First-principles data

compound & symmetry & case & theory & remark & volume [Å³/atom] & measured \\
\hline
Si$_3$As$_4$ & P31c & - & PBEsol & - & 22.7 & - \\
AlScYN$_3$ & Imm2 & ε_[001] = +1.2%, uniaxial & PET-OMat-S (machine-learned potential) & - & 11.8 & - \\
CuPt-ordered InAs$_{0.5}$Sb$_{0.5}$ & - & biaxially strained by +1.5% in the (10$\bar{1}$0) plane & PBEsol & - & 32.0 & - \\
hcp Cu & - & - & PBE & - & 12.0 & Cu (Fm-3m): volume = 11.81 Å³/atom (diffraction) \\
Ir4Cd & R-3m & -0.75% biaxial strain in the (0001) plane & PBEsol & - & 14.7 & - \\
Sn$_4$AuPdSb$_4$ & C222 & ε_[010] = +1.2%, uniaxial & MACE-MPA-0 (machine-learned potential) & - & 26.3 & - \\
tausonite (TiSrO$_3$) & - & ε_[111] = -1.6%, uniaxial & PBE & - & 12.1 & unstrained TiSrO3 (Pm-3m): volume = 11.85 Å³/atom (diffraction) \\
sapphire (Al$_2$O$_3$) & - & - & MS2 & - & 8.5 & volume = 8.47 Å³/atom (diffraction) \\
Zn$_5$CdS$_6$ & P3m1 & - & r2SCAN & - & 20.5 & - \\
trigonal Se & P3221 & - & PET-MAD-S 1.6+D3(BJ) (machine-learned potential) & doubtful: it relaxed to a cell whose proportions differ from the given one's by over 8% & 27.6 & volume = 27.10 Å³/atom (diffraction) \\
InSc$_2$N$_3$ & Immm & external pressure of 2 GPa & PBE & - & 11.9 & - \\
Pt & Fm-3m & - & PET-OMat-S (machine-learned potential) & - & 15.6 & volume = 15.08 Å³/atom (diffraction) \\
Mg3SSe2 & Imm2 & - & PBE & - & 25.5 & - \\
HgMgS2 & P3m1 & -2% uniaxial strain along [0001] & PBE & - & 24.8 & - \\
InAl3O6 & R3 & - & PET-MAD-S 1.6+D3(BJ) (machine-learned potential) & - & 9.4 & - \\
NaCo2Ga3O8 & Pmna & - & PBE+U & - & 10.8 & - \\
ZnSiAsSb & R3m & - & SevenNet-l3i5 (machine-learned potential) & - & 25.2 & - \\
RuTiO$_3$ & R3c & biaxially strained by -2% in the (0001) plane & r2SCAN & - & 10.1 & - \\
ordered PtS$_{0.5}$Se$_{1.5}$ & P$\bar{1}$ & - & vdW-DF-cx & - & 20.6 & - \\
Al3GaSb2As2 & Fmm2 & +1.6% biaxial strain in the (001) plane & PBE & - & 27.2 & - \\
W$_6$Nb & Fmmm & ε_[001] = +1%, uniaxial & PBE & - & 16.5 & - \\
ordered GaP$_{0.2}$As$_{0.8}$ & R3m & - & LDA & - & 22.0 & - \\
Ga$_4$SrBaTe$_8$ & C2 & ε_[001] = +0.75%, uniaxial & PBEsol & - & 32.7 & - \\
TiBiFe2O6 & C2/m & - & PBEsol & not the ground state & 12.0 & - \\
B2 RuTi & Pm$\bar{3}$m & - & r2SCAN & - & 14.5 & volume = 14.42 Å³/atom (diffraction) \\
Hf2Ti2C3N & R3m & -1.6% uniaxial strain along [1-100] & PET-OMAD-S (machine-learned potential) & - & 10.8 & - \\
AlInO$_3$ & R3c & - & r2SCAN & - & 10.2 & - \\
antiperovskite RhFe$_3$N & - & biaxially strained by +0.5% in the (001) plane & PBEsol & - & 10.8 & - \\
HfTiCN & Pm & ε_[001] = +1.6%, uniaxial & PBEsol & - & 10.9 & - \\
LaTaO4 & P-4m2 & - & PBE & - & 12.8 & LaTaO4 (Cmc21): volume = 13.61 Å³/atom (diffraction) \\
Ti$_5$C$_2$N$_3$ & R$\bar{3}$m & - & MACE-MPA-0 (machine-learned potential) & - & 9.8 & - \\
MoSeS & P$\bar{6}$m2 & - & PBE+D3(BJ) & - & 18.5 & - \\